According to DFT-PBEsol, the (001) surface of rock-salt ZrN in Fm-3m (6.8 Å film) has a surface energy of 1.6 J/m2. According to DFT (r2SCAN), SrAgNiAs2 in I-4m2 (remark: doubtful: it includes the strain energy of another functional's geometry) has a formation energy of -0.5 eV/atom. According to DFT (LDA), a neutral germanium monovacancy (site 2 of 6) in SnGe6Si in P3m1 (32-atom host supercell, chemical potentials taken from the elemental phases) (remark: doubtful: it includes the strain energy of another functional's geometry) has a formation energy of 2.3 eV. At the PBE+D3(BJ) level, the (11-20) surface of BaSrZnAs2 in P3m1 (8.7 Å film) shows an electron affinity of 2.8 eV. At the RPBE level, the TaW(010) surface in Cmmm (13.9 Å thick layer) (remark: doubtful: it includes the strain energy of another functional's geometry) shows a surface energy of 2.5 J/m2. According to DFT (r2SCAN), MoCoNi3Si7 in R3m has a density of states within about 0.4 eV of the Fermi level of 0.405 states/eV per atom. At the PBE0@PBE level, HfZr3O8 in Pmm2 shows a calculated widest gap near the Fermi level of 6.868 eV and a calculated gap between filled and empty levels of 6.868 eV. At the DFT (r2SCAN) level, a two-dimensional crystal of vanadium diselenide (VSe2) in P-3m1 (1L nanosheet) (remark: not the ground state) shows a work function of 5.0 eV. When VSe2 (P-3m1) is measured, the work function is 5 eV (film, 1 layer, 300 K, synchrotron photoemission). According to MACE-MPA-0 (machine-learned potential), europium titanate (EuTiO3) in I4/mcm has a volume of 12 Å³/atom. Measurements on EuTiO3 (Pm-3m) find a volume of 11.91 Å³/atom (diffraction). According to PBE+D3(BJ), a two-dimensional crystal of HfZrSe4 in C2/m (2 layers thick) has an electron affinity of 5.2 eV. At the DFT-PBEsol level, the TiNbRu2(110) surface in P4/mmm (8.6 Å thick layer) shows a density of states within about 0.2 eV of the Fermi level of 0.763 states/eV per atom. At the DFT-PBE level, MoSi2-type FeAl2 in I4/mmm shows a calculated gap between filled and empty levels of 0.045 eV. According to DFT-PBE, tungsten on the titanium site (next to 2 C and 1 N) in Ti4CN in Cmmm (1 out of 16) has a density of states within about 0.4 eV of the Fermi level of 0.524 states/eV per atom. At the DFT-PBEsol level, the neutral lithium interstitial in silica (SiO2) in P1 (24-atom host supercell) shows a calculated widest gap near the Fermi level of 5.270 eV and a calculated gap between filled and empty levels of 0.000 eV. In the lab, undoped SiO2 (amorphous) shows a band gap of 8.9 eV (approximate). At the PBE0@PBE level, the (010) surface of orthorhombic BaCl2 in Pnma (9.3 Å film) shows a calculated smallest direct gap of 7.074 eV. According to DFT (LDA), the Ge3SSeTe(11-20) surface in P3m1 (7.9 Å thick layer) (remark: doubtful: it includes the strain energy of another functional's geometry) has a surface energy of 0.4 J/m2.